- Ba3Si6N4O9 [No. 143], ε_biax = -3% in the (0001) plane: DFT (PBEsol) calculated smallest direct gap 4.777 eV
- GaInPAs [No. 156], uniaxial strain ∥ [0001]: -1%: HSE06@PBE calculated smallest direct gap 0.865 eV
- W4S3Se4Te [No. 8], uniaxial strain ∥ [010]: +1.6%: PBE0@PBE calculated smallest direct gap 2.298 eV
- InBN2 [No. 160], P = 8 GPa: GW (G0W0@PBE) calculated smallest direct gap 1.603 eV
- SbInSe2Te, free-standing 2D crystal: r2SCAN meta-GGA calculated smallest direct gap 0.465 eV
- Lu2YLaO6 [No. 6], uniaxial strain ∥ [100]: +1%: revTPSS calculated smallest direct gap 3.565 eV
- La5YO9 [P3m1]: PBE0@PBE calculated smallest direct gap 6.584 eV
- Ga2AlTl3S3Se3 [No. 8]: DFT-LDA (remark: doubtful: the gap is so narrow that the bands may be crossed or inverted) calculated smallest direct gap 0.112 eV
- indium monotelluride [No. 187]: r²SCAN+D4 calculated smallest direct gap 0.601 eV; vs measured: InTe (tetragonal TlSe-type, I4/mcm): band gap 0.4 eV (77 K, scanning tunnelling spectroscopy)
- α-MgH2 [P42/mnm]: LAK calculated smallest direct gap 5.569 eV
- antifluorite lithium sulfide, ε_biax = +2% in the (001) plane: GW (G0W0@PBE) calculated smallest direct gap 5.849 eV
- AlSc2N3 [No. 164]: GW (G0W0@PBE) calculated smallest direct gap 2.974 eV
- MgSc2O4 [No. 160]: HSE06 hybrid DFT calculated smallest direct gap 5.059 eV
- CdI2-type tin diselenide, ε_biax = +1% in the (0001) plane: HSE06@PBE calculated smallest direct gap 1.214 eV; vs measured: unstrained SnSe2 (CdI2 type (C6), P-3m1): smallest direct gap 1.62 eV (direct transition, optical absorption)
- LaPbBaPO6 [No. 216], ε_biax = +3% in the (001) plane, all other strains zero: AM05 calculated smallest direct gap 2.606 eV
- GeSi5N8 [No. 82], ε_biax = +2.25% in the (100) plane: r2SCAN meta-GGA calculated smallest direct gap 3.951 eV